Computed values

Within GGA-PBEsol, Ca$_2$N$_2$S [#15] (uniaxial [010] strain of -0.8%) is found to have a mean atomic volume of 16.8 A^3/atom.
Nb$_7$Pt [#139] (lattice fixed to that of V$_7$Pt) was studied in MACE-MPA-0 (machine-learned potential) (remark: without LO-TO splitting), where its highest phonon wavenumber at q = 0 (without LO–TO splitting) equals 367 cm^-1.
SrClBr [#166] was studied in B3PW91, where its calculated min. direct gap equals 6.582 eV.
ordered NaCl$_{0.5}$Br$_{0.5}$ [#115] was studied in GGA-PBEsol, where its mean atomic volume equals 32.1 A^3/atom.
bixbyite In$_2$O$_3$ ((001) plane strained biaxially by +2.4%) was studied in r²SCAN, where its E(ε) − E(0) equals 11.42 meV per atom and its average in-plane stress (tensile positive) equals 5.699 GPa.
MgHgZn$_2$Se$_4$ [#115] ((001) plane strained biaxially by -3%) was studied in WC, where its E(ε) − E(0) equals 7.031 meV per atom and its average in-plane stress (tensile positive) equals -1.572 GPa.
Within r²SCAN, YSF [#62] ((001) plane strained biaxially by -2%) is found to have a mean atomic volume of 19.9 A^3/atom. As measured, unstrained YSF (P63/mmc) has a volume of 19.75 Å³/atom (diffraction).
Within r2SCAN+rVV10, Sn2SSeTe2 [P3m1, No. 156] (remark: doubtful: it relaxed to a cell whose proportions differ from the given one's by over 8%; without LO-TO splitting) is found to have a highest phonon wavenumber at q = 0 (without LO–TO splitting) of 276 cm^-1.
SrLaPd$_2$ [#123] was studied in PET-MAD-S 1.6 (machine-learned potential), where its lowest ω$_{opt}$(Γ) (< 0 if imaginary) equals 50.45 cm^-1.
Within r²SCAN, BaAuZnIn [R3m] (remark: without LO-TO splitting) is found to have a highest phonon wavenumber at q = 0 (without LO–TO splitting) of 160 cm^-1.
Within PET-OMat-S (machine-learned potential), MgHg2ZnTe3S [Cm] is found to have a K$_0$ of 39 GPa.
Within LDA, CdGe$_2$O$_2$Br$_2$ [#12] is found to have a conduction-band effective mass of 0.40 m_0.
Within r²SCAN, Zr3TaV4Ge4 [I4mm] is found to have a lowest ω$_{opt}$(Γ) (< 0 if imaginary) of 102.1 cm^-1.
Within MACE-MPA-0 (machine-learned potential), SrNiCuGa [#160] is found to have a lowest ω$_{opt}$(Γ) (< 0 if imaginary) of 61.04 cm^-1.
Within r2SCAN+D3(BJ), Ag$_2$ZrCl$_6$ [#148] ((0001) plane strained biaxially by -2%) is found to have a unit-cell parameter a of 6.453 angstrom, a c-axis lattice parameter of 17.87 angstrom, a D$_{calc}$ of 4.017 g/cm^3, an average nearest-neighbor distance of 2.500 angstrom, a shortest Zr–neighbor distance in the first coordination shell of 2.473 angstrom and a d$_{max}$ from Zr to its first coordination shell of 2.473 angstrom.
Within r²SCAN, MgZn$_2$O$_3$ [#156] ((0001) plane strained biaxially by +1%) is found to have a unit-cell parameter a of 3.260 angstrom, a c-axis lattice parameter of 7.812 angstrom, a D$_{calc}$ of 4.691 g/cm^3, an average nearest-neighbor distance of 1.976 angstrom, a shortest Zn–neighbor distance in the first coordination shell of 1.979 angstrom and a d$_{max}$ from Zn to its first coordination shell of 1.991 angstrom.
Within GGA-PBEsol, InGa$_3$As$_3$N [#6] (remark: without LO-TO splitting) is found to have a highest phonon wavenumber at q = 0 (without LO–TO splitting) of 554 cm^-1.
Mg5Si [P-62m] was studied in GGA-PBEsol (remark: without LO-TO splitting), where its highest phonon wavenumber at q = 0 (without LO–TO splitting) equals 269 cm^-1.
Within HSE12, Li3Zn [P4/mmm] (remark: doubtful: it relaxed to a cell whose proportions differ from the given one's by over 8%) is found to have a mean atomic volume of 17.6 A^3/atom.
Within PET-OMAD-S (machine-learned potential), AgZr$_2$Au$_3$ [#123] is found to have a mean atomic volume of 18.5 A^3/atom.
Within HSE06, ordered AlP$_{0.25}$As$_{0.75}$ [#12] is found to have a mean atomic volume of 17.5 A^3/atom.
AgCuMnSiTe$_4$ [#82] was studied in r²SCAN (remark: without LO-TO splitting), where its highest phonon wavenumber at q = 0 (without LO–TO splitting) equals 338 cm^-1.
Within r²SCAN, Ta$_2$CN [#156] ((0001) plane strained biaxially by -1%) is found to have a lowest ω$_{opt}$(Γ) (< 0 if imaginary) of 86.09 cm^-1.
In$_4$Al$_2$AsSb$_5$ [#156] was studied in HSE06, where its conduction-band effective mass equals 0.05 m_0.